DFT results

When Ga₂AlP₃ [No. 8] (ordered Cm structure with 44% unlike-atom pairs) is calculated with GFN1-xTB (tight binding), the volume per atom is 22 Å3/atom.
Experimentally, SiS2 (I-42d) at ambient pressure has a volume of 21.34 Å³/atom (diffraction). We ran rev-vdW-DF2 on CdI2-type silicon disulfide (at 2 GPa) and found that its volume per atom is 17 Å3/atom.